First-principles data

According to MACE-MPA-0 (machine-learned potential), Al$_2$LaScO$_6$ (No. 164) has a K$_0$ of 154 GPa. According to PBE+U, Sr2TiMnO6 (P4/mmm) (at 12 GPa) (remark: not the ground state) has a largest local spin magnetic moment μ$_{spin}$ of 2.868 μB. According to HSE06@PBE, InAl3O6 (Cm) has a computed lowest direct band-gap energy E$_{dir}$ of 5.040 eV. At the DFT-PBE level, Sn$_2$GeSi (No. 160) (uniaxial [11$\bar{2}$0] strain of +1.2%) shows a density of states within about 0.2 eV of the Fermi energy of 0.191 states/eV per atom, a mean magnitude of the group velocity on the Fermi surface of 4.920 10⁵ m/s, a strain energy per atom of 0.622 meV per atom and a tension-positive uniaxial stress of 0.637 GPa. At the DFT (LDA) level, hexagonal-diamond Ge (P63/mmc) shows an elastic constant C$_{44}$ of 37.84 GPa, a ν (Hill average) of 0.219, a H$_V$ (empirical estimate) of 7.155 GPa, a longitudinal sound velocity v$_l$ (polycrystalline) of 4.985 km/s, a polycrystalline shear wave velocity of 2.991 km/s and an elastic Debye temperature θ$_D$ of 347.6 K. As measured, Ge (Fd-3m) has a Poisson's ratio of 0.26 (296 K), a longitudinal speed of sound of 5.18 km/s (293 K) and a transverse speed of sound of 3.1 km/s (293 K). As measured, Ge (diamond, Fd-3m) has a Knoop hardness of 800 kgf/mm² (298 K) and a Debye temperature of 360 K (mean value). According to DFT-PBE, NiTaSi (No. 62) has a volume of 13.5 Å3/atom. At the DFT-PBEsol level, BaYbMg4Bi4 (C2/m) shows a ρ of 6.604 g cm⁻³, a mean distance to the closest neighbouring atom of 3.001 Å, an a of 17.78 Å, a unit-cell parameter b of 4.802 Å, a length of lattice vector c of 8.278 Å and a conventional unit-cell parameter β of 117.7 degrees. According to DFT-PBEsol, HgPbSe$_2$ (No. 166) has a volume of 25.5 Å3/atom. According to PET-MAD-S 1.6 (machine-learned potential), Zr$_4$GeP$_7$ (No. 6) has an E$_{form}$ of -1.03 eV atom⁻¹. According to DFT-PBE, a sheet of WMoSe4 (-0.8% biaxial strain in its plane) (remark: doubtful) has a conduction-band effective mass of 0.68 m_0. According to DFT-PBE, MgZn3O4 (P3m1) has a computed lowest direct band-gap energy E$_{dir}$ of 1.218 eV. Experimentally, MgZn3O4 (alloy, P63mc) has a band gap of 3.83 eV (film, optical absorption). At the PBE+D3(BJ) level, In$_2$SbP (No. 99) shows an E$_{form}$ of 0.10 eV atom⁻¹.